{"compound": "stannite-type Cu2CdGeTe4", "method": "r²SCAN", "energy of formation [eV/atom]": -0.23}
{"compound": "Cs2Te3", "space_group": "Cmc21", "method": "HSEsol", "static permittivity": 9.5}
{"compound": "EuBr2", "space_group": "Pnnm", "method": "r²SCAN", "largest atomic moment [μB]": 6.91, "magnetisation [T]": 0.73, "lead of parallel spins over the best other order [meV per magnetic atom]": 1}
{"compound": "Ag3 As1 S4", "space_group": "Pmn2_1", "method": "r²SCAN+rVV10", "energy of formation [eV/atom]": -0.14}
{"compound": "Bi2 Mg1 Te4", "space_group": "R-3m", "system": "temperature: 900, bands: hse06", "method": "Boltzmann transport at a constant relaxation time (r²SCAN's bands fitted to HSE06's, with spin-orbit coupling)", "Seebeck coefficient without doping at 900 K [μV/K]": -68}
{"compound": "Au3AsSe4", "space_group": "Pmn21", "method": "HSE06", "calculated band gap [eV]": 0.26}
{"compound": "As2 Cs2 Si1", "space_group": "Ibam", "method": "r²SCAN", "lattice thermal conductivity along a at 300 K by the Boltzmann equation in r2SCAN [W/(m K)]": 0.55, "lattice thermal conductivity along b at 300 K by the Boltzmann equation in r2SCAN [W/(m K)]": 0.40, "lattice thermal conductivity along c at 300 K by the Boltzmann equation in r2SCAN [W/(m K)]": 2.18, "free path beyond which half of the heat is carried at 300 K by the Boltzmann equation in r2SCAN [nm]": 10.2, "mean lattice thermal conductivity with one isotope of each element at 300 K by the Boltzmann equation in r2SCAN [W/(m K)]": 1.05, "share of the heat-carrying phonons' scattering that is by four-phonon collisions at 300 K by the Boltzmann equation in r2SCAN [%]": 9.0}
{"compound": "C3 Nb2 Zr2", "space_group": "C2/m", "method": "r²SCAN", "net moment [μB/atom]": 0.00}
{"compound": "YGaN2", "space_group": "Pmma", "method": "r²SCAN", "net moment [μB/atom]": 0.00}
{"compound": "C2 La1 Na1 O6", "space_group": "Pmc2_1", "method": "HSE06", "volume [Å³/atom]": 12.1}
{"compound": "Fe1 O7 P2 Sr1", "space_group": "P2_1/c", "method": "r²SCAN+U", "bulk modulus [GPa]": 70}
{"compound": "PtAlO4", "space_group": "I41md", "method": "PBE0", "net moment [μB/atom]": 0.17}
{"compound": "As4 Si1 Te7", "space_group": "P-3m1", "method": "HSE06", "calculated band gap [eV]": 0.36}
{"compound": "Ca1 Li1 N1", "space_group": "Pnma", "method": "r²SCAN", "lattice thermal conductivity in its best direction at 300 K by the Boltzmann equation in r2SCAN [W/(m K)]": 11.87}
{"compound": "Hf1 W1", "space_group": "Pm-3m", "system": "(211) slab", "method": "r²SCAN", "work function [eV]": 4.00}
{"compound": "Cu1 Gd2 Rb1 S4", "space_group": "Cmcm", "measured": "volume = 23.69 Å³/atom (153 K, diffraction)", "method": "r²SCAN", "volume [Å³/atom]": 24.0}
{"compound": "In2 S7 Sn3", "space_group": "P2_1/m", "method": "a photodiode's simulation (drift-diffusion, with HSE06's gap and AMSET on r²SCAN's bands)", "photodiode bandwidth [GHz]": 0.77, "bandwidth-efficiency product [GHz]": 0.77, "saturation current density [A/cm²]": 151.6, "quantum efficiency at 355 nm [%]": 100}
{"compound": "Cd3 Te4 Zn1", "space_group": "I-42m", "system": "temperature: 300", "method": "Boltzmann equation in the hybrid HSE06", "mean lattice thermal conductivity at 300 K by the Boltzmann equation in HSE06 [W/(m K)]": 5.27, "lattice thermal conductivity in its worst direction at 300 K by the Boltzmann equation in HSE06 [W/(m K)]": 4.99, "ratio of the best direction's lattice thermal conductivity to the worst's at 300 K by the Boltzmann equation in HSE06": 1.08, "mean width of the phonons, as a share of their frequency, at 300 K by the Boltzmann equation in HSE06 [%]": 1.65, "share of the lattice thermal conductivity that is tunnelling between modes at 300 K by the Boltzmann equation in HSE06 [%]": 1.93}
{"compound": "Ge1 Ni4 O8 Ti1", "space_group": "Cm", "method": "r²SCAN+U", "volume [Å³/atom]": 10.3}
{"compound": "Ge1 Ni1 U1", "space_group": "Pnma", "method": "r²SCAN", "net moment [μB/atom]": 0.00}
{"compound": "Ge5 Te6", "space_group": "C2/c", "system": "ISPIN = 1", "method": "r²SCAN", "volume [Å³/atom]": 31.9}
{"compound": "double perovskite Sr2NiUO6", "system": "(010) slab", "method": "r²SCAN+U", "surface energy [J/m2]": 1.03}
{"compound": "Li1 N4 Ti3", "space_group": "Cmmm", "method": "r²SCAN+DMFT at 600 K with no U on the anions", "weight of the conductivity under 0.5 eV by DMFT, as a share of the bands' [%]": 91, "daylight transmittance of a metal's 10 nm film by DMFT [%]": 54, "solar absorptance of a flat surface by DMFT [%]": 58.8, "absorption coefficient at 5000 nm by DMFT [per μm]": 43.0, "reflectance at 5000 nm by DMFT [%]": 96, "paramagnet's gap in DMFT's optics [eV]": 0.0}
{"compound": "Al1 La3 Te6", "space_group": "Cmc2_1", "method": "an optimally tuned hybrid with spin-orbit coupling", "calculated band gap [eV]": 1.93}